Computed values

formula; symmetry; system; functional; result; expt.
F3 O1 W1; P212121, #19; temp. 300 K; r²SCAN+U; "median free path (heat carriers) 19 nm; median speed (heat carriers) 1.8 km/s; median lifetime (heat carriers) 9.8 ps"; -
silver cobalt sulfide AgCoS2; R-3m, #166; -; r²SCAN; "highest phonon frequency 415 cm-1; highest longitudinal phonon frequency at gamma 408 cm-1; mean phonon frequency 245 cm-1; Debye temperature of the mean phonon frequency 469 K; widest phonon gap 0 cm-1; zero point energy 45.5 meV/atom"; -
Na2MgAlF7 weberite; -; -; HSE06; "electronic permittivity 1.82; refractive index 1.35; birefringence 0.003; reflectance below the gap 0.022; electronic polarisability 6.58 Å³ per formula unit"; refractive index 1.346 (at 589 nm, least principal value)
chalcopyrite CdSiAs2; I-42d, #122; -; r²SCAN; "mean linear thermal expansion at 300 K 5.9 ppm/K; mean linear thermal expansion from 300 to 1000 K 6.5 ppm/K; fully quasi harmonic thermal expansion at 300 K 6.0 ppm/K; mean Gruneisen parameter at 300 K 0.75; thermal pressure at 300 K 1.2 MPa/K; zero point swelling 0.41 % of volume"; -